Calculated properties

Compound, Symmetry, System, Functional, Remark, Result, experimental value
Cs2PoI6, "I4/m, No. 87", (001) in-plane biaxial strain of +4.5%, PET-MAD-S 1.6 (machine-learned potential), -, atomic volume 49.3 Å3/atom, unstrained Cs2PoI6 (Fm-3m): volume = 45.52 Å³/atom (diffraction)
CsNaPdH2, "I4mm, No. 107", -, LDA, doubtful: the gap is so narrow that the bands may be inverted, average electron effective mass 0.30 m_0, -
MgCd2Ti3Ru3Ir3, Imm2, -, optB88-vdW, doubtful: it includes the strain energy of another functional's geometry, mixing enthalpy with respect to F-43m MgTiRuIr and F-43m CdTiRuIr -4.672 meV atom⁻¹, -
TaWMo, Amm2, -, SG4, doubtful: it includes the strain energy of another functional's geometry, enthalpy of formation -0.11 eV/atom, -